Calculated properties

rhombohedral GeTe
functional: HSE06 with spin-orbit coupling where it matters, averaged at 300 K
avg. mh* at the HSE06 level: 0.20 m₀
measured: hole mass 0.3 m_e (2e+20 carriers per cm³, density-of-states)

V3AlC2 [P63/mmc]
functional: r²SCAN
enthalpy of formation: -0.6 eV/atom

BaY4Si5O17 [P21/m]
functional: HSE06
enthalpy of formation: -3.3 eV/atom

Ta3O7F [Cmmm]
functional: HSE06
computed direct gap Eg^dir: 4.42 eV

Ga2SbAs [Pmn21]
functional: r²SCANh
volume: 25 Å³/atom

SiSe [Cmc21]
functional: r²SCAN+D4
density: 3.61 g/cm3

CrFeB8 [P21212]
functional: r²SCAN
maximum on-site magnetic moment: 0.83 μ_B
spontaneous magnetization: 0.00 T
magnitude of the spin polarization at the Fermi level: 0.00 %
FM stabilisation energy against the most favourable competing order: -15 meV per magnetic atom

Ti3SnO7 [P21/m]
functional: HSE06
computed direct gap Eg^dir: 2.82 eV
density: 4.74 g/cm3
energy relative to the most stable decomposition products: 49 meV per atom

BaGa2SiS6 [P1]
functional: r²SCAN
r2SCAN electronic dielectric constant: 5.04

ScAl6N7 [P63]
functional: r²SCAN
high-frequency dielectric constant: 4.57
min ω_opt(Γ): 204 cm-1
maximum phonon frequency ω_max at Γ (with NAC): 892 cm-1
mean polar phonon frequency: 549 cm-1

Ca2Cu9Au [Pmmm]
functional: r²SCAN
line resistivity at 8 nm linewidth and 300 K (square cross-section, r2SCAN): 11.5 μΩ-cm

Sc3Mg7N2 [R-3m]
functional: r²SCAN
phonon-limited resistivity at 300 K along the most conductive direction (r2SCAN): 9.54 μΩ-cm
maximum-to-minimum directional resistivity ratio from the r²SCAN functional: 10.56
r2SCAN electron-phonon resistivity at 77 K in the Ziman approximation: 1.27 μΩ-cm
r2SCAN relative temperature coefficient of the electron-phonon resistivity, d(ln ρ)/dT, at 300 K: 0.411 % per K
electron transport lifetime τtr at 300 K (Drude model, r2SCAN): 22.0 fs
intraband plasma energy at the r2SCAN level: 4.04 eV

AlB2-type ScB2, spin-orbit: if heavy
functional: isotropic Eliashberg theory in r²SCAN
isotropic Migdal–Eliashberg critical temperature: 0.1 K

YPt2CdBi2 [I-42d]
functional: r²SCAN+rVV10
density: 11.57 g/cm3
energy relative to the most stable decomposition products: 50 meV per atom
atomisation energy per atom: 4.52 eV/atom
DOS at EF: 0.37 per eV per atom

ScSbO3 [R-3]
functional: vdW-DF-cx
enthalpy of formation: -2.4 eV/atom

LiSr2UO4N [Cmme]
functional: r²SCAN+U
computed direct gap Eg^dir: 1.95 eV

Pb4Zr3TiO12 [R3m], (10-11) surface
functional: r²SCAN
remark: may be polar
surface formation energy: 1.5 J m⁻²

GeSi3S8 [P-4]
functional: HSE06
computed direct gap Eg^dir: 3.84 eV
computed Eg^SOC: 3.77 eV

YBiSb2O8 [P2/c], temperature: 300
functional: Boltzmann equation in PET-MAD, on a structure that the potential relaxed and DFT didn't
κC/(κP + κC) at 300 K (phonon BTE, ML potential): 8.32 %
4ph share of the total scattering rate of heat-carrying phonons at 300 K (phonon BTE with an ML potential): 6.0 %
MLIP-BTE mean free path Λ50 at 50% thermal conductivity accumulation at 300 K: 19.2 nm
a-axis lattice thermal conductivity at 300 K (BTE, machine-learned potential): 4.34 W/m·K
lattice thermal conductivity along the b axis at 300 K from the Boltzmann transport equation with a machine-learning potential: 4.40 W/m·K
lattice thermal conductivity along the c axis at 300 K (BTE, MLIP): 6.18 W/m·K

SrMnBiH [P4/nmm], (103) surface
functional: r²SCAN
remark: may be polar
surface formation energy: 0.7 J m⁻²

Sr3NdGe4O12 [Im-3m]
functional: r²SCAN+rVV10
spectral width of the transparent region above the lowest plasmon frequency: 4.40 eV
hyperbolic window width ΔE: 0.00 eV
CIELAB chroma C*ab: 21
L* colour parameter: 17
a* (+ red, − green): -4
b*: -20

ZnGa2GeN4 [I-42m]
functional: G0W0 from r²SCAN (with r²SCAN's spin-orbit coupling added)
computed minimum direct band gap (G0W0+SOC): 3.23 eV
computed minimum direct gap minus fundamental gap from G0W0 with spin-orbit coupling: 0.00 eV

(210)-oriented HgZn3Se4 surface [Pmn21]
functional: r²SCAN+rVV10
surface formation energy: 0.4 J m⁻²

(100)-oriented Li3BeGeP3 surface [Cm]
functional: r²SCAN
remark: may be polar
surface formation energy: 0.6 J m⁻²

LiScAu6 [Fm-3m]
functional: r²SCAN
volume: 17 Å³/atom

C40 VSi2 [P6422]
functional: PBEsol
bulk modulus B: 188 GPa
measured: bulk modulus 167.2 GPa (single crystal, Hill average of measured single-crystal elastic constants)

Na3Ag2AuS3 [Pnma]
functional: r²SCANh
volume: 24 Å³/atom

SrCo2Al9 [I41/amd]
functional: r²SCAN
intraband plasma energy at the r2SCAN level: 2.30 eV
line resistivity at 8 nm linewidth and 300 K (square cross-section, r2SCAN): 50.0 μΩ-cm
r2SCAN electron-phonon resistivity at 77 K in the Ziman approximation: 8.10 μΩ-cm
electron transport lifetime τtr at 300 K (Drude model, r2SCAN): 12.5 fs
r2SCAN relative temperature coefficient of the electron-phonon resistivity, d(ln ρ)/dT, at 300 K: 0.395 % per K
maximum-to-minimum directional resistivity ratio from the r²SCAN functional: 3.53

FeCoSi2 [P21]
functional: r²SCAN
enthalpy of formation: -0.4 eV/atom

Sr4Ca5MgTe10 [R-3m]
functional: r²SCAN
density: 4.54 g/cm3
energy relative to the most stable decomposition products: 24 meV per atom
atomisation energy per atom: 3.96 eV/atom

Sn3AsTe2 [P-3m1]
functional: PBEsol
density: 6.77 g/cm3
energy relative to the most stable decomposition products: 29 meV per atom
DOS at EF: 0.51 per eV per atom

Cs2BiSb [P212121]
functional: G0W0 with spin-orbit coupling
computed band gap Eg: 1.1 eV